Calculated properties

1. BaCdSe2O6 (space group R-3): DFT-LDA mean atomic volume 15.7 Å³/atom [measured: BaCdSe2O6 (Pnma): volume = 16.10 Å³/atom (273 K, diffraction)]
2. SrCaPt2Cd (space group Imm2): hybrid DFT (HSE06) bulk elastic modulus 70 GPa
3. BaPdPt2O6 (space group Cmmm): DFT (PBEsol) D(E) averaged from about 0.2 eV below to about 0.2 eV above EF 0.276 states/eV per atom, shear modulus (VRH average) 51.54 GPa, isotropic Young's modulus in the Voigt–Reuss–Hill (VRH) scheme 141.3 GPa, ν (Hill average) 0.371, vL (polycrystal) 5.137 km s⁻¹, transverse acoustic velocity vT in polycrystalline form 2.328 km s⁻¹
4. ordered InSb0.75P0.25 (space group Cm): DFT (r2SCAN) cell parameter a 16.77 Å, lattice parameter b 4.518 Å, lattice parameter c 7.802 Å, ρ 5.429 g/cc, average nearest-neighbor distance ⟨dNN⟩ 2.706 Å, β (conventional cell) 117.7 degrees
5. Zr3AlC (space group Pm-3m): DFT (PBEsol) ν (Hill average) 0.254, vL (polycrystal) 6.702 km s⁻¹, transverse acoustic velocity vT in polycrystalline form 3.849 km s⁻¹, θD from elastic constants 485.3 K
6. Hf2ZrGa3Al6 (space group Fmmm): hybrid DFT (HSE06) lowest ω_opt(Γ) (< 0 if imaginary) 74.31 cm^-1
7. Zr4Zn3In (space group P4/mmm): DFT (PBEsol) D(E) averaged from about 0.2 eV below to about 0.2 eV above EF 0.730 states/eV per atom, shear modulus (VRH average) 44.78 GPa, isotropic Young's modulus in the Voigt–Reuss–Hill (VRH) scheme 118.3 GPa, elastic tensor component C11 165.4 GPa, elastic tensor component C12 61.58 GPa, elastic tensor component C13 98.61 GPa
8. Pd2InHf (space group Cmmm): MS0 D(E) averaged from about 0.4 eV below to about 0.4 eV above EF 0.454 states/eV per atom
9. InMnVCl6 (space group P312): rMGGAC magnetic moment 0.78 μB per atom
10. HfZrTiN3 (space group P-6m2): DFT (PBEsol) bulk resistivity at room temperature 18.8 μΩ cm
11. pyrite-type ruthenium disulfide, at 3 GPa: PET-OMAD-S (machine-learned potential) shear modulus (VRH average) 123.5 GPa, isotropic Young's modulus in the Voigt–Reuss–Hill (VRH) scheme 304.9 GPa, elastic tensor component C11 425.0 GPa, elastic tensor component C12 74.37 GPa, elastic tensor component C44 97.38 GPa, ν (Hill average) 0.234
12. Na2ThPbSeS3 (space group Pm): DFT (r2SCAN) lowest ω_opt(Γ) (< 0 if imaginary) 40.66 cm^-1, average electronic part of the relative permittivity 5.679, directionally averaged long-wavelength refractive index 2.383